First-principles data

Formula, Space group, System, Method, Remark, Result, expt.
Mn2PtNi, Pmmm, -, LDA, doubtful, cell length a 2.549 Å; cell parameter along the b axis 3.597 Å; lattice parameter c 4.974 Å; crystal density 13.24 g cm⁻³; mean distance to the closest neighbouring atom 2.273 Å; minimum first-shell distance around Pt 2.487 Å, -
Al2AsSb, "R3m, rhombohedral", 2 GPa, PBEsol, -, "cell length a 4.145 Å; lattice parameter c 20.37 Å; crystal density 4.119 g cm⁻³; mean distance to the closest neighbouring atom 2.494 Å; ⟨d_NN⟩ (As site, 4-fold coordination) 2.486 Å", -
α2-trititanium aluminide, -, uniaxially strained by +1% along [0001], r2SCAN, -, cell length a 5.737 Å; lattice parameter c 4.672 Å; crystal density 4.255 g cm⁻³; mean distance to the closest neighbouring atom 2.815 Å; minimum first-shell distance around Ti 2.806 Å; longest Ti bond length in the first coordination shell 2.931 Å, "unstrained Ti3Al (P63/mmc): density = 4.2 g/cm³; unstrained Ti3Al (α2, D0_19, P63/mmc): a = 5.782, c = 4.629 Å"
grattarolaite (Fe3PO7), "R3m, rhombohedral", (0001) in-plane biaxial strain of -1.5%, PBEsol, not the ground state, cell length a 7.924 Å; lattice parameter c 7.025 Å; crystal density 4.049 g cm⁻³; mean distance to the closest neighbouring atom 1.737 Å; minimum first-shell distance around P 1.534 Å; longest P bond length in the first coordination shell 1.573 Å, "unstrained Fe3PO7 (R3m): density = 4.06 g/cm³ (single crystal, 298 K, X-ray diffraction); unstrained Fe3PO7 (rhombohedral, hexagonal setting, R3m): a = 7.999, c = 6.852 Å (100 K, synchrotron X-ray powder diffraction)"
CoNi3Ge4, "Pm, monoclinic", (001) in-plane biaxial strain of -1.2%, PBEsol, -, cell length a 5.252 Å; cell parameter along the b axis 3.330 Å; lattice parameter c 5.887 Å; crystal density 8.477 g cm⁻³; mean distance to the closest neighbouring atom 2.310 Å; minimum first-shell distance around Ge 2.296 Å, -
Ti2Nb2VN5, "R3m, rhombohedral", (0001) in-plane biaxial strain of +0.5%, LDA, -, cell length a 2.992 Å; lattice parameter c 36.73 Å; crystal density 7.042 g cm⁻³; mean distance to the closest neighbouring atom 2.096 Å; minimum first-shell distance around V 2.051 Å; longest V bond length in the first coordination shell 2.079 Å, -
MnFe7B4, Cmm2, -, PBEsol, -, cell length a 4.133 Å; cell parameter along the b axis 7.083 Å; lattice parameter c 7.043 Å; crystal density 7.879 g cm⁻³; mean distance to the closest neighbouring atom 2.111 Å, -
Hf2CN, R-3m, -, LDA, -, cell length a 3.201 Å; lattice parameter c 15.68 Å; crystal density 13.71 g cm⁻³; mean distance to the closest neighbouring atom 2.259 Å, -
RuCoNiSi6, "P3m1, trigonal", -, PBEsol, -, cell length a 3.802 Å; lattice parameter c 9.597 Å; crystal density 5.351 g cm⁻³; mean distance to the closest neighbouring atom 2.311 Å, -
lanthanum yttriate, "P-3m1, trigonal", (0001) in-plane biaxial strain of +3%, PBEsol, -, cell length a 3.890 Å; lattice parameter c 11.39 Å; crystal density 6.139 g cm⁻³; mean distance to the closest neighbouring atom 2.339 Å; minimum first-shell distance around O 2.200 Å; longest O bond length in the first coordination shell 3.085 Å, -
MoCr2Si6, "C222, orthorhombic", (010) in-plane biaxial strain of +1%, PBEsol, -, cell length a 4.516 Å; cell parameter along the b axis 7.668 Å; lattice parameter c 6.470 Å; crystal density 5.461 g cm⁻³; mean distance to the closest neighbouring atom 2.484 Å; minimum first-shell distance around Cr 2.464 Å, -
Ti2CoNiSi2, "Amm2, orthorhombic", (010) in-plane biaxial strain of -3%, PBEsol, -, cell length a 7.100 Å; cell parameter along the b axis 10.67 Å; lattice parameter c 5.815 Å; crystal density 6.094 g cm⁻³; mean distance to the closest neighbouring atom 2.347 Å; minimum first-shell distance around Co 2.267 Å, -